C12H8BrCuN2 (P-1): calculated and measured properties

### Volume
| source | value | notes |
|---|---|---|
| lab | 12.07 Å³/atom | 173 K, diffraction |
| r2SCAN+rVV10 | 11.42 Å³/atom | calculated |